Computed values

crystal  symmetry  system  experimental value  theory  remark  result
InGa3P3Sb  P3m1  -  -  PET-OMat-S (machine-learned potential)  -  volume 24.4 Å³/atom
CsRbH2I4  I422  -  -  WC  -  elastic Debye temperature 109.1 K
NbW  Imma  -  -  DFT-r2SCAN  -  density of states within about 0.4 eV of the Fermi level 0.705 states/eV per atom
rhombohedral LaAlO3  R-3c  -4.5% biaxial strain in the (0001) plane, other dimensions held  unstrained LaAlO3 (pseudocubic, R-3c): static permittivity = 24  r2SCAN+D3(BJ)-ATM  -  static dielectric constant 20.0
Cu2Al2S2TeSe  P1  -  -  SevenNet-0 (machine-learned potential)  -  formation energy -0.63 eV/atom
SnHgZn3S3Te2  Cm  -  -  DFT-HSE06  -  mean distance from the Sn site to its 4 nearest neighbours 2.885 Å
AlIn2Se2P2  C2/m  -  -  DFT-r2SCAN  -  mean distance from the P site to its 5 nearest neighbours 2.663 Å
MgSiPAs  I212121  -  -  DFT-PBEsol  doubtful  mean electronic relative permittivity 9.559; long-wavelength refractive index (mean over directions) 3.092
IrPtCu2Al4  P3m1  -  -  r2SCAN+SOC  -  density of states within about 0.2 eV of the Fermi level 0.279 states/eV per atom
In2Ga4PSb5  P3m1  on the lattice of In2Ga4PAs5  -  HISS  -  calculated smallest direct gap 0.623 eV
Lu3GaN  Pm-3m  -  -  SevenNet-0 (machine-learned potential)  without LO-TO splitting  highest zone-center phonon frequency 299 cm-1
mercury(II) cyanamide (HgCN2)  P21/c  ε_[001] = -2.4%, uniaxial  unstrained HgCN2 (P21/c): volume = 15.25 Å³/atom (diffraction)  rVV10  -  volume 15.5 Å³/atom
Cd3ZnSe4  Cm  -  -  r2SCAN+D3(BJ)  -  mean electron effective mass 0.11 m_e
MgTlO6I  P312  pressurized to 12 GPa  -  DFT-HSE06  -  lowest optical phonon at the zone centre (negative if imaginary) 92.66 cm⁻¹
InGaPSb  Pmm2  ε_[100] = +3%, uniaxial  -  DFT-PBEsol  without LO-TO splitting  highest zone-center phonon frequency 303 cm-1
Hf2GaN  P63/mmc  -  -  PET-OMat-S (machine-learned potential)  -  shear modulus (Hill average) 94.40 GPa; Young's modulus (Hill average) 235.4 GPa; elastic constant C11 272.4 GPa; elastic constant C12 84.91 GPa; elastic constant C13 107.8 GPa; elastic constant C33 247.4 GPa
CaPtAgGe2  F222  at the lattice parameters of SrPtAgGe2  -  SevenNet-0 (machine-learned potential)  without LO-TO splitting  highest zone-center phonon frequency 178 cm-1
Hg3CdSe2Te2  R3m  -  -  DFT-HSE06  -  formation energy -0.38 eV/atom
SrAgSi3  I4mm  -  -  DFT-r2SCAN  -  density of states within about 0.2 eV of the Fermi level 0.210 states/eV per atom; Drude plasma energy (mean over directions) 5.348 eV; Drude plasma energy (in the basal plane) 6.323 eV; Drude plasma energy (along c) 2.414 eV; resistivity times mean free path, ρλ (mean over directions) 18.34 10⁻¹⁶ Ω m²; resistivity times mean free path, ρλ (in the basal plane) 13.64 10⁻¹⁶ Ω m²
ZrC2  P6/mmm  -  -  DFT-HSE06  doubtful: it includes the strain energy of another functional's geometry  formation energy 0.78 eV/atom
BaSn2  Fd-3m  -  -  DFT-r2SCAN  -  density 6.456 g/cm³; mean distance to the nearest neighbour 3.429 Å; lattice constant a 9.170 Å; mean distance from the Sn site to its 6 nearest neighbours 3.242 Å
In3Al2GaP5Bi  Cm  -  -  DFT-PBEsol  -  shear modulus (Hill average) 32.28 GPa; Young's modulus (Hill average) 83.24 GPa; highest zone-centre vibration of the computed cell 426.6 cm⁻¹; energy of mixing from In3Al3P5Bi and In3Ga3P5Bi in the Cm structure 1.835 meV/atom; Poisson's ratio (Hill average) 0.289; longitudinal speed of sound in a polycrystal 4.809 km/s
Ba2Al4Si3Sn  P-4m2  -  -  revTPSS  -  formation energy -0.27 eV/atom
InGaTe3  Cmc21  ε_[100] = +1.5%, uniaxial  -  PET-MAD-S 1.6+D3(BJ) (machine-learned potential)  without LO-TO splitting  highest zone-center phonon frequency 228 cm-1